Formula, Symmetry, System, Theory, Remark, Result, measured
Se8TaW3, "Imm2, orthorhombic", -, GFN1-xTB (tight binding), -, lowest Γ-point phonon frequency excluding acoustic modes (imaginary reported as negative) 20.72 cm^-1, -
B2 CoAl, Pm-3m, -, DFT-r2SCAN, -, V/N 11.2 A^3/atom, -
Al2TaNbN4O2, P1, +1% biaxial strain in the (001) plane, HSE06@PBE, -, calculated smallest direct gap 4.336 eV, -
ordered AlSb0.25As0.75, "P-43m, cubic", ε_biax = +0.75% in the (001) plane, LDA+SOC, -, V/N 23.9 A^3/atom, -
SiGe, Pmma, -2% biaxial strain in the (010) plane, rSCAN, -, V/N 20.8 A^3/atom, -
CdPb4Se3Te2, "Cm, monoclinic", -, GFN1-xTB (tight binding), -, bulk modulus K 73 GPa, -
MoSSe, -, nanosheet, DFT-PBE, doubtful, EA 4.15 eV, -
O6Pb2SnZr, "P4/mmm, tetragonal", -, DFT-PBEsol, -, average electron effective mass 0.28 m_e, -
BaO9Sr2Ta3, "Cmmm, orthorhombic", -, MACE-MPA-0 (machine-learned potential), without LO-TO splitting, highest-frequency Γ mode without LO–TO splitting 593 cm^-1, -
Hf3N8Sn3, "R-3m, rhombohedral", -, PBE0@PBE, -, calculated smallest direct gap 3.679 eV, -
BaGdSi4, "Immm, orthorhombic", -, DFT-PBEsol, -, unit cell dimension a 3.910 Å; lattice constant b 7.407 Å; length of lattice vector c 9.013 Å; mass density 5.178 g/cm³; nearest-neighbor distance averaged over all atoms 2.645 Å; smallest first-neighbour distance of gadolinium 3.101 Å, -
Fe3Ag2TeO8, P-1, -, DFT-r2SCAN, -, largest atomic spin magnetic moment 4.040 Bohr magnetons, -
ClOTi, -, "nanosheet, cell parameters taken from VOCl", optB86b-vdW, -, vacuum work function 5.34 eV, -
Ga2BP3, Imm2, +1.5% biaxial strain in the (001) plane, RPBE, -, average electron effective mass 0.34 m_e, -
ordered In0.5Ga0.5Se, "R3m, rhombohedral", ε_biax = -0.8% in the (0001) plane, PBE+D3(BJ), -, lattice strain perpendicular to the (0001) planes 0.502 %, -
nisbite (NiSb2), -, -, rev-vdW-DF2, -, lowest Γ-point phonon frequency excluding acoustic modes (imaginary reported as negative) 78.06 cm^-1, -
TaVO5, Pm, at 15 GPa, DFT-r2SCAN, -, direction-averaged hole mass mh (harmonic mean) 1.775 m_e, -
NiO, -, nanosheet, DFT-HSE06, -, largest atomic spin magnetic moment 0.917 Bohr magnetons, -
Ba2SrHf3O9, P4mm, on the lattice of Ba2SrTi3O9, SevenNet-0 (machine-learned potential), without LO-TO splitting, highest-frequency Γ mode without LO–TO splitting 791 cm^-1, -
beta-Si3N4, P63/m, started as P63, DFT-PBE, -, lowest Γ-point phonon frequency excluding acoustic modes (imaginary reported as negative) 176.8 cm^-1; direction-averaged optical dielectric constant 4.267; directionally averaged long-wavelength refractive index 2.066; birefringence n∥ − n⊥ relative to the optic axis 0.020, "electronic permittivity 4, refractive index 2.05 (β, at 589 nm, in the basal plane)"
O6ReW, "P4/mmm, tetragonal", -, vdW-DF-cx, -, total DOS at the Fermi energy 0.164 states/eV per atom, -
Si8GeCSn6, Cm, +1.6% uniaxial strain along [001], DFT-PBEsol, -, density of states N(E) averaged over approximately EF ± 0.4 eV 0.219 states/eV per atom, -
TiWO5, C2, on the lattice of HfWO5, AM05, doubtful, average electron effective mass 1.55 m_e, -
ordered Na0.5Li2.5Bi, "P3m1, trigonal", -, DFT-r2SCAN, -, calculated band gap 0.94 eV, -
BiMn, "P63/mmc, hexagonal", ε_biax = +2.4% in the (0001) plane, DFT (LDA), -, total magnetic moment per atom 1.64 μB/atom, "unstrained BiMn (low-temperature phase, P63/mmc): saturation moment per atom 1.98 μB"
Sc5Al3N8, P-6m2, P-6m2 order with 75% unlike pairs, DFT-r2SCAN, -, formation energy -1.75 eV per atom, -
AlBi2LuO6, "P4/mmm, tetragonal", -, LAK, -, average electron effective mass 0.18 m_e, -
AuF6Li, "R-3, rhombohedral", ε_biax = +1.6% in the (0001) plane, DFT-PBEsol, doubtful, V/N 12.9 A^3/atom, -
InO6ScY2, "R3, rhombohedral", -, DFT-r2SCAN, -, calculated smallest direct gap 4.660 eV, -
NaScTe2, "I4/mcm, tetragonal", pressure: 1 GPa, DFT-r2SCAN, -, direction-averaged hole mass mh (harmonic mean) 0.571 m_e, -
HfSe6VZr, -, nanosheet, DFT-PBE, -, total magnetic moment per atom 0.21 μB/atom, -
anti-NiAs-type NNb, -, -, TPSS, doubtful: it includes the strain energy of another functional's geometry, energy relative to wurtzite -462.5 meV/atom, -